First-principles data

* CaAgBiS3 (P21/m): r²SCAN ∂Eg/∂p 43.8 meV/GPa, calculated volume deformation potential of the band gap aV -1.98 eV, calculated volume deformation potential of the minimum direct band gap -2.42 eV, incompressibility K 45.1 GPa
* Ba2Sc2O5 (P4/mmm): r²SCAN ∂Eg/∂p 9.5 meV/GPa, calculated volume deformation potential of the band gap aV -1.09 eV, calculated volume deformation potential of the minimum direct band gap -1.09 eV, incompressibility K 115 GPa
* C6H4N6O8Pb3 (C2/c): r2SCAN+rVV10 ∂Eg/∂p -96.1 meV/GPa, calculated volume deformation potential of the band gap aV 3.08 eV, calculated volume deformation potential of the minimum direct band gap 3.08 eV, incompressibility K 32.1 GPa
* BaSrNb4O12 (P4/mmm): r²SCAN ∂Eg/∂p 11.2 meV/GPa, calculated volume deformation potential of the band gap aV -2.27 eV, incompressibility K 203 GPa
* C10H7Cu3I2N2S (C2/m): r2SCAN+rVV10 ∂Eg/∂p -88.3 meV/GPa, calculated volume deformation potential of the band gap aV 1.43 eV, calculated volume deformation potential of the minimum direct band gap 1.18 eV, incompressibility K 16.1 GPa
* C26H26O8 (P-1): r2SCAN+rVV10 ∂Eg/∂p -167 meV/GPa, calculated volume deformation potential of the band gap aV 1.91 eV, calculated volume deformation potential of the minimum direct band gap 1.48 eV, incompressibility K 11.5 GPa
* Ag2Mn2GeS6 (C2/m): r²SCAN ∂Eg/∂p -139 meV/GPa, calculated volume deformation potential of the band gap aV 4.50 eV, calculated volume deformation potential of the minimum direct band gap 4.65 eV, slope of ln(magnetic moment) vs. ln(volume) 0.05, incompressibility K 32.4 GPa
* C7H3OClF2 (P-1): r2SCAN+rVV10 ∂Eg/∂p -155 meV/GPa, calculated volume deformation potential of the band gap aV 1.89 eV, calculated volume deformation potential of the minimum direct band gap 1.90 eV, incompressibility K 12.2 GPa
* GeSe (R-3m): r2SCAN+rVV10 ∂Eg/∂p -223 meV/GPa, calculated volume deformation potential of the band gap aV 5.08 eV, calculated volume deformation potential of the minimum direct band gap 3.75 eV, incompressibility K 22.8 GPa; vs observed: GeSe (Pnma): bulk modulus = 37.9 GPa
* BiGaWO6 (P-31c): r²SCAN ∂Eg/∂p -31.3 meV/GPa, calculated volume deformation potential of the band gap aV 4.53 eV, calculated volume deformation potential of the minimum direct band gap 4.46 eV, incompressibility K 145 GPa
* RuSiP3O11 (R-3c): r²SCAN ∂Eg/∂p -8.0 meV/GPa, calculated volume deformation potential of the band gap aV 0.46 eV, calculated volume deformation potential of the minimum direct band gap -0.12 eV, slope of ln(magnetic moment) vs. ln(volume) 0.15, incompressibility K 57.5 GPa
* KMnPO4·H2O (Pmn21): r2SCAN+U ∂Eg/∂p 54.3 meV/GPa, calculated volume deformation potential of the band gap aV -2.71 eV, calculated volume deformation potential of the minimum direct band gap -2.76 eV, slope of ln(magnetic moment) vs. ln(volume) 0.03, incompressibility K 50.0 GPa
* Ba4OBr6 (P63mc): r2SCAN+rVV10 ∂Eg/∂p 80.8 meV/GPa, calculated volume deformation potential of the band gap aV -2.49 eV, incompressibility K 30.8 GPa
* Ba4CaTi5O15 (P4/mmm): r²SCAN ∂Eg/∂p 9.6 meV/GPa, calculated volume deformation potential of the band gap aV -1.75 eV, incompressibility K 183 GPa
* BaCa(HPO4)2 (P21/c): r²SCAN ∂Eg/∂p 100 meV/GPa, calculated volume deformation potential of the band gap aV -6.28 eV, calculated volume deformation potential of the minimum direct band gap -6.28 eV, incompressibility K 62.6 GPa
* Ba6Bi2SbP (P21/c): r2SCAN+rVV10 ∂Eg/∂p 19.8 meV/GPa, calculated volume deformation potential of the band gap aV -0.49 eV, calculated volume deformation potential of the minimum direct band gap -0.43 eV, incompressibility K 24.9 GPa
* LiCdPO4 (Pna21): r²SCAN ∂Eg/∂p 48.7 meV/GPa, calculated volume deformation potential of the band gap aV -3.74 eV, calculated volume deformation potential of the minimum direct band gap -3.91 eV, incompressibility K 76.8 GPa
* GeSbTe3 (R-3): r2SCAN+rVV10 ∂Eg/∂p -87.7 meV/GPa, calculated volume deformation potential of the band gap aV 1.94 eV, calculated volume deformation potential of the minimum direct band gap 3.04 eV, incompressibility K 22.2 GPa
* Mg2HfZrN4 (P2/m): r²SCAN ∂Eg/∂p -8.7 meV/GPa, calculated volume deformation potential of the band gap aV 1.68 eV, calculated volume deformation potential of the minimum direct band gap 1.68 eV, incompressibility K 192 GPa
* (NH4)3Al2(PO4)3 (C2/c): r²SCAN ∂Eg/∂p 81.6 meV/GPa, calculated volume deformation potential of the band gap aV -5.73 eV, calculated volume deformation potential of the minimum direct band gap -5.73 eV, incompressibility K 70.2 GPa
* CdSbS2Cl (Pnma): r²SCAN ∂Eg/∂p 40.8 meV/GPa, calculated volume deformation potential of the band gap aV -1.41 eV, calculated volume deformation potential of the minimum direct band gap -1.86 eV, incompressibility K 34.5 GPa
* Pb4As2S6ICl (Pmn21): r2SCAN+rVV10 ∂Eg/∂p -74.9 meV/GPa, calculated volume deformation potential of the band gap aV 2.04 eV, calculated volume deformation potential of the minimum direct band gap 1.73 eV, incompressibility K 27.2 GPa
* moschelite (HgI) (I4/mmm): r2SCAN+rVV10 ∂Eg/∂p -300 meV/GPa, calculated volume deformation potential of the band gap aV 5.11 eV, calculated volume deformation potential of the minimum direct band gap 2.02 eV, incompressibility K 17.0 GPa; vs observed: bulk modulus = 19.79 GPa (tetragonal, 298 K, adiabatic, Hill average from single-crystal constants, ultrasonic pulse)
* Sr6Co3ScO12 (P1): r2SCAN+U ∂Eg/∂p -2.9 meV/GPa, calculated volume deformation potential of the band gap aV 0.38 eV, calculated volume deformation potential of the minimum direct band gap 0.43 eV, slope of ln(magnetic moment) vs. ln(volume) 0.44, incompressibility K 131 GPa